First-principles data

TiIrCuAl (F-43m) / AM05 / volume: 13.7 Å³ per atom
Rb3NbSeTe3 (R3m), +2.4% biaxial strain in the (0001) plane / HSE06 / theoretical smallest direct gap: 1.968 eV
TiZrGe (P4/nmm) / HSE12 (remark: doubtful: the average over energy may be far from the value at the Fermi level itself, and can even change the other way) / density of states within about 0.2 eV of the Fermi level: 0.530 states/eV per atom
Mg2GeO4 (Imma) / r2SCAN / formation energy: -2.57 eV per atom
SrCa2LaRh (P4/mmm) / HISS / theoretical band gap: 0.00 eV
ordered Ta3Se0.5S0.5 (Pm-3) / PBEsol / volume: 16.5 Å³ per atom
Pt2CdGa2 (P-3m1) / HISS / lowest optical phonon at the zone centre (negative if imaginary): 89.07 cm⁻¹
Rb2TlI3 (Immm) / LAK (remark: doubtful) / hole mass (harmonic mean over directions): 1.198 m_e
scheelite LuVO4, +3% shear strain between [100] and [001] / DD-RSH-CAM+SOC / theoretical band gap: 5.52 eV; vs experiment: unstrained LuVO4 (I41/amd): band gap = 3.8 eV (single crystal)
SnPb3S3Se (R3m) / PBEsol (remark: doubtful: the gap is so narrow that the bands may be crossed or inverted) / theoretical band gap: 0.03 eV
MoRh2Zn (P4/mmm) / r2SCAN+SOC / volume: 13.9 Å³ per atom
LiInO2 (R-3m) / PBEsol / lowest optical phonon at the zone centre (negative if imaginary): 116.7 cm⁻¹ / mean electronic relative permittivity: 4.153 / long-wavelength refractive index (mean over directions): 2.038 / birefringence (extraordinary less ordinary index): -0.181
TiAs2O6F2 (P-3m1), on the lattice of HfAs2O6F2 / SevenNet-0+D3(BJ) (machine-learned potential) (remark: without LO-TO splitting) / highest zone-center phonon: 921 cm⁻¹
half-Heusler TiCoSb, -1% uniaxial strain along [110] / r2SCAN / volume: 16.6 Å³ per atom
In4TeSe2S (Cm) / DD-PBE0 / theoretical band gap: 1.10 eV
Y2HfN3 (P-3m1) / r2SCAN / lowest optical phonon at the zone centre (negative if imaginary): 106.1 cm⁻¹
NiSc2S4 (C2/m) / optB86b-vdW (remark: not the ground state) / magnetic moment: 0.00 μB per atom
HfTiNb2Se8 (C2/m) / optPBE-vdW / density of states within about 0.4 eV of the Fermi level: 0.527 states/eV per atom
Si5CGe4 (I-4m2), +1.2% shear strain between [110] and [001] / r2SCAN / density of states within about 0.2 eV of the Fermi level: 0.028 states/eV per atom / energy relative to the unstrained cell: 0.701 meV/atom / shear stress: 1.001 GPa
Al2S3 (C2/m) / MACE-MPA-0+D3(BJ) (machine-learned potential) (remark: without LO-TO splitting) / highest zone-center phonon: 520 cm⁻¹
YPt2B2C (I4/mmm) / HSE06 (remark: doubtful: it includes the strain energy of another functional's geometry) / formation energy: -0.73 eV per atom
Hf3TiSe5Te3 (P3m1), at 4 GPa / rVV10 / volume: 24.6 Å³ per atom
MgF2 (Fd-3m) / HSE06 / theoretical smallest direct gap: 8.548 eV; vs experiment: MgF2 (P42/mnm): band gap = 12.2 eV
Ga7P3As3Sb (R3m), +2.4% uniaxial strain along [0001] / HSE06 / theoretical band gap: 0.37 eV
wurtzite BeTe, at 1 GPa / r2SCAN (remark: without LO-TO splitting) / highest zone-center phonon: 512 cm⁻¹; vs experiment: BeTe (F-43m): highest zone-centre phonon = 461 cm⁻¹ (film, Raman scattering)
MgCdZn3S5 (R3m), +2% biaxial strain in the (0001) plane, other dimensions held / r2SCAN / mean distance to the nearest neighbour: 2.394 Å / shortest distance from Zn to its first shell of neighbours: 2.349 Å / longest distance from Zn to its first shell of neighbours: 2.411 Å
shcherbinaite (V2O5) / rev-vdW-DF2 / volume: 12.8 Å³ per atom; vs experiment: volume = 12.80 Å³/atom (292 K, diffraction)
MgScNS (P4/mmm) / r2SCAN / formation energy: -1.54 eV per atom
Rh5Cd (P4/mmm) / PBEsol / volume: 14.3 Å³ per atom
BaZrAsPO8 (Cm), -2.4% biaxial strain in the (001) plane, other dimensions held / PBEsol / energy relative to the unstrained cell: 8.814 meV/atom / mean in-plane stress, positive in tension: -3.956 GPa
zinc-blende BP (F-43m), +1% uniaxial strain along [110] / HLE17 / theoretical smallest direct gap: 3.946 eV; vs experiment: BP (F-43m): smallest direct gap = 4.25 eV (film, photo- and electroreflectance)
Rb2TlKH4 (Cmmm) / PET-OMAD-S (machine-learned potential) / shear modulus (Hill average): 10.13 GPa / Young's modulus (Hill average): 24.98 GPa / Poisson's ratio (Hill average): 0.233 / longitudinal speed of sound in a polycrystal: 2.747 km/s / transverse speed of sound in a polycrystal: 1.620 km/s / elastic Debye temperature: 189.3 K